First-principles data

Calculations on N4NbSc2Ta [#187] (20% unlike-species pairs, P-6m2 ordering) with GGA-PBE yield a V/N of 11.0 Å^3/atom.
Calculations on Al7GaN4P4 [#6] (under 2 GPa) with GGA-PBEsol yield a unit-cell parameter a of 5.968 Å, a length of lattice vector b of 3.449 Å, a unit cell dimension c of 11.41 Å, a ρ_calc of 3.100 g cm⁻³, a ⟨dNN⟩ of 2.040 Å and a shortest P–neighbor distance in the first coordination shell of 2.221 Å.
Calculations on AlGa2Mn [#225] with GGA-PBE (remark: not the ground state) yield a ρ_calc of 5.574 g cm⁻³, a ⟨dNN⟩ of 2.777 Å, a unit-cell parameter a of 6.413 Å and a mean Ga-site bond distance (CN = 8) of 2.777 Å.
Calculations on ordered Ge1.5Si1.5N4 [#44] (biaxially strained by +1.5% in the (001) plane) with PET-MAD-S 1.6 (machine-learned potential) yield a strain energy per atom of 6.066 meV/atom and a mean in-plane normal stress in the tension-positive convention of 7.023 GPa.
With MACE-MPA-0+D3(BJ) (machine-learned potential), we obtain for Cd3S2Se [#156] a V/N of 26.5 Å^3/atom.
Calculations on ordered Cd0.25Zn0.75O [#156] with GGA-PBEsol yield a unit-cell parameter a of 3.291 Å, a unit cell dimension c of 10.87 Å, a ρ_calc of 6.069 g cm⁻³, a ⟨dNN⟩ of 1.983 Å, a shortest O–neighbor distance in the first coordination shell of 1.940 Å and a d_max from O to its first coordination shell of 2.196 Å.
Calculations on MoO9Re2 [#123] with MACE-MPA-0 (machine-learned potential) yield a compression modulus of 207 GPa.
With PET-OMAD-S (machine-learned potential), we obtain for MoN [#194] (biaxially strained by +2% in the (0001) plane) a strain energy per atom of 13.84 meV/atom and a mean in-plane normal stress in the tension-positive convention of 11.02 GPa.
With GGA-PBE, we obtain for CdCrSe2 [#160] (+2% [11-20] uniaxial strain, lateral dimensions fixed) a total magnetic moment per atom of 1.00 Bohr magnetons per atom.
Calculations on TaSi2 [I4/mmm] with GGA-PBE yield a V/N of 14.8 Å^3/atom. Measurements on TaSi2 (P6422) find a volume of 14.47 Å³/atom (diffraction).
Calculations on AgInSe2 [#166] with GGA-PBEsol yield a ρ_calc of 7.278 g cm⁻³, a ⟨dNN⟩ of 2.789 Å, a unit-cell parameter a of 3.937 Å, a unit cell dimension c of 19.41 Å and a minimum distance from Ag to any other atom of 2.791 Å. As measured, it has a = 3.947, c = 19.884 Å (α-NaFeO2 type, 300 K, high-pressure phase, metastable at 1 bar). As measured, AgInSe2 (chalcopyrite, I-42d) has a density of 5.81 g/cm³ (X-ray).
With HSE, we obtain for cubic Br3CsPb [#221] a calculated smallest valence-to-conduction band gap at the same k-point of 2.331 eV.